Simulation summary

- ZnCd$_3$S$_2$Te$_2$ (Cmm2): GGA-PBEsol bulk modulus K 52 GPa
- Zr$_2$SrBaO$_6$ (Cmcm): MACE-MPA-0+D3(BJ) (machine-learned potential) bulk modulus K 150 GPa
- Ga$_2$In$_2$SbP$_3$ (Cmm2): PBEsol+D3(BJ)-ATM bulk modulus K 70 GPa
- Cu$_2$SrN$_2$ (P2/m): r²SCAN bulk modulus K 84 GPa
- SnGeO4 (Cmmm): GGA-PBE bulk modulus K 173 GPa
- Ba2Mg3Zr2Co2 (P2/m): PET-OMat-S (machine-learned potential) bulk modulus K 37 GPa
- Zn$_2$Cd$_2$Se$_3$S (Fmm2): GGA-PBEsol bulk modulus K 61 GPa
- Pd2CoCuIn8 (P422): revPBE bulk modulus K 64 GPa
- SnSi$_5$C$_6$ (Pm): GGA-PBEsol bulk modulus K 203 GPa
- Cu (copper): GGA-PBEsol bulk modulus K 167 GPa; vs expt.: bulk modulus 137.3 GPa (fcc, 300 K, resonant ultrasound spectroscopy)
- PdBeF$_6$ (R-3): GGA-PBE bulk modulus K 56 GPa
- Hg$_2$CdMg$_2$S$_5$ (I-4m2): DFT-LDA bulk modulus K 64 GPa
- Zn$_2$Mg$_3$O$_5$ (R-3m): SevenNet-l3i5 (machine-learned potential) bulk modulus K 154 GPa
- CuCoSi$_2$ (Pmn2$_1$): PET-OMat-S (machine-learned potential) (remark: doubtful: it relaxed to a cell whose proportions differ from the given one's by over 8%) bulk modulus K 139 GPa
- Cu2InGaO4 (P-3m1): MACE-MPA-0+D3(BJ) (machine-learned potential) bulk modulus K 132 GPa
- TiZrSrBaO$_6$ (Pmmm): MACE-MPA-0+D3(BJ) (machine-learned potential) bulk modulus K 164 GPa